Simulation summary

HfSiO4 (Cmmm) | GGA-PBE | volume per atom: 10.3 Å3/atom [observed: HfSiO4 (I41/amd): volume 10.73 Å³/atom (diffraction)]
ordered Hf0.5Zr0.5GeSe4 (P2) | GGA-PBEsol (remark: doubtful: it relaxed to a cell whose proportions differ from the given one's by over 8%) | volume per atom: 26.1 Å3/atom
B20 OsSi | r²SCAN | volume per atom: 13.5 Å3/atom [observed: volume 13.22 Å³/atom (diffraction)]
B2NAs (R3m) | GGA-PBE | volume per atom: 9.9 Å3/atom
SrO2 (strontium oxide) (I4/mmm) | GGA-PBEsol | volume per atom: 13.7 Å3/atom [observed: volume 13.76 Å³/atom (diffraction)]
ordered Ga0.5Al0.5N (P3m1), biaxial ε∥ = -2.4%, (0001) plane | LDA | volume per atom: 10.3 Å3/atom
CrMoN2 (chromium molybdenum nitride) (R-3m) | MACE-MPA-0 (machine-learned potential) (remark: not the ground state; doubtful: it relaxed to a cell whose proportions differ from the given one's by over 8%) | volume per atom: 9.6 Å3/atom
Se (P3121) | PBE+D3 | volume per atom: 25.6 Å3/atom [observed: volume 26.10 Å³/atom (diffraction)]
full-Heusler Ni2MnGe, external pressure of 3 GPa | r²SCAN | volume per atom: 11.8 Å3/atom
TaNbCN (Pmm2), biaxial ε∥ = +2.4%, (010) plane | GGA-PBEsol | volume per atom: 11.3 Å3/atom
GeS (R3m), biaxial ε∥ = -2%, (0001) plane | LDA | volume per atom: 18.3 Å3/atom [observed: unstrained GeS (Pnma): volume 20.48 Å³/atom (diffraction)]
NbReGe2Si2 (Cm), biaxial ε∥ = +0.5%, (001) plane | GGA-PBEsol | volume per atom: 14.5 Å3/atom
LaTaO4 (lanthanum tantalum oxide) (P-4m2) | LDA | volume per atom: 12.0 Å3/atom [observed: LaTaO4 (Cmc21): volume 13.72 Å³/atom (diffraction)]
LuScTi2O7 (C2/c) | r²SCAN | volume per atom: 13.7 Å3/atom
ferroelectric NaNO2 | PBE+D3 | volume per atom: 13.6 Å3/atom [observed: volume 13.83 Å³/atom (diffraction)]
LiSb (lithium antimonide) (P4/mmm) | vdW-DF | volume per atom: 23.4 Å3/atom
InP (indium phosphide) (P63/mmc) | PET-OMAD-S (machine-learned potential) | volume per atom: 20.7 Å3/atom [observed: InP (F-43m): volume 25.27 Å³/atom (diffraction)]
Ti-Ni-Al compound TiNi3Al2 (P-3m1) | GGA-PBE | volume per atom: 12.6 Å3/atom
HfVO4 (hafnium vanadium oxide) (P21/c), uniaxial [010] strain of +0.8% | MACE-MPA-0 (machine-learned potential) | volume per atom: 11.6 Å3/atom
ordered Ba0.5Sr0.5HfO3 (Amm2) | GGA-PBEsol | volume per atom: 14.0 Å3/atom
Lu2Co12Ge7 (lutetium cobalt germanide) (P-6) | GGA-PBE | volume per atom: 13.3 Å3/atom
ordered In0.5Ga0.5Se0.5Te0.5 (P-6m2) | PBE+D3(BJ) | volume per atom: 29.6 Å3/atom
GeSi5C5Sn (R3) | GGA-PBEsol | volume per atom: 12.9 Å3/atom
B2 RuAl (Pm-3m) | PET-OMat-S (machine-learned potential) | volume per atom: 13.6 Å3/atom [observed: volume 13.39 Å³/atom (diffraction)]
MoSi2-type Hf2Cu (I4/mmm) | r²SCAN | volume per atom: 18.5 Å3/atom [observed: volume 18.64 Å³/atom (diffraction)]
TiVO4 (R-3m) | GGA-PBEsol | volume per atom: 8.9 Å3/atom
Ba3Sn2Te7 (I4/mmm) | r2SCAN+D3(BJ)-ATM | volume per atom: 37.5 Å3/atom
FeNi5O6 (iron nickel oxide) (C2/m) | SevenNet-0 (machine-learned potential) (remark: not the ground state) | volume per atom: 9.6 Å3/atom
EuWC2 (europium tungsten carbide) (Pnma) | PBE+U | volume per atom: 14.7 Å3/atom
ordered Sn0.5Ge0.5Te (R-3m), biaxial ε∥ = -1%, (11-20) plane | MACE-MPA-0 (machine-learned potential) | volume per atom: 29.4 Å3/atom
B27 TiSi, uniaxial [100] strain of -2% | GGA-PBE | volume per atom: 14.8 Å3/atom
Sr2ZrGeO6 (Pmm2) | MACE-MPA-0+D3(BJ) (machine-learned potential) | volume per atom: 13.1 Å3/atom